r2SCAN predicts that Rh4Ir5 (space group I4/mmm, no. 139) has an unscreened Drude ħω_p of 7.99 eV, a −ε_1/ε_2 at 633 nm of 0.76, an α_s (opaque sample) of 18 %, a T_lum (film thickness 10 nm) of 8 %, a spectral width of the hyperbolic regime of 0.00 eV and a ⟨ε_2^inter⟩ (800–2500 nm) of 68.

As measured, MnGa2S4 (I-4) has a band gap of 3.47 eV (single crystal, in the basal plane, spectroscopic ellipsometry). HSE06 gives MnGa2S4 (space group P-42m, no. 111) a computed minimum direct band gap of 2.69 eV.

r2SCAN+rVV10 shifted to the HSE06 gap predicts that CeBr2Cl2 (space group P2/c, no. 13) has a refractive index at 589 nm in a direction 32° from the a axis of 2.09, a real part of the refractive index for E ∥ b at 589 nm of 2.58 and a principal index of refraction at λ = 589 nm with vibration direction 51° from c of 2.67.

r2SCAN predicts that Tb2CoGa8 (space group P4/mmm) has a first-neighbor distance r(Co–Ga) of 2.46 Å, a distance between nearest gallium atoms of 2.54 Å and a first-neighbor distance r(Tb–Ga) of 2.97 Å.